Simulation summary

crystal, symmetry, case, theory, result, experimental value
LiHfPtGa, F-43m, -, DFT-HSE06, heat of formation -0.97 eV atom⁻¹, -
AgRbS, P-6m2, -, MS2, average volume per atom 27.1 A^3/atom, -
Sn4Pb2Te3Se3, C2/m, -, DFT-HSE06, calculated band gap 0.31 eV, -
Ti2RhPdGa2, P-6m2, -, TM, heat of formation -0.74 eV atom⁻¹, -
Al6N5P, P31m, -, DFT-PBEsol, Voigt–Reuss–Hill shear modulus 96.29 GPa; polycrystalline Young's modulus (Hill) 243.5 GPa; elastic stiffness c11 312.4 GPa; elastic stiffness c12 119.6 GPa; elastic stiffness c13 92.01 GPa, -
Cd4BeS5, I-4, -, DFT-PBEsol, average volume per atom 22.1 A^3/atom, -
CrSrF6, R-3, -, r²SCAN+rVV10, average volume per atom 14.1 A^3/atom, CrSrF6 (R-3m): volume = 12.52 Å³/atom (diffraction)
Ga2InBSb4, Pm, (001) in-plane biaxial strain of +2%, MACE-MPA-0 (machine-learned potential), lowest optical phonon frequency at Γ (imaginary shown as negative) 39.36 cm⁻¹, -
Ti2N2O, Cmc21, -, DFT-r2SCAN, heat of formation -2.04 eV atom⁻¹, -
Ag3Ti, P63/mmc, (0001) in-plane biaxial strain of -1%, DFT-PBEsol, unit cell dimension a 5.716 Å; cell parameter along the c axis 4.649 Å; theoretical density 9.380 g/cc; nearest-neighbor distance averaged over all atoms 2.842 Å; shortest Ag–X distance (X in the first shell) 2.841 Å; maximum distance from Ag to its first-shell neighbors 2.874 Å, -
Nb5Ge, P2/m, -, DFT-r2SCAN, calculated band gap 0.00 eV, -
AlBN2, R3m, at p = 3 GPa, DFT-HSE06, calculated band gap 4.52 eV, -
LiEuSF, P4/nmm, -, HSE12s, lowest optical phonon frequency at Γ (imaginary shown as negative) 82.20 cm⁻¹, -
Zn2CaSiGe, Cmcm, -, DFT-r2SCAN, average volume per atom 18.5 A^3/atom, -
TiHf2Ba3P6, C2/m, -, PET-MAD-S 1.6 (machine-learned potential), compression modulus 75 GPa, -
AlPt4Ti, Cmmm, -, DFT-HSE06, average volume per atom 15.0 A^3/atom, -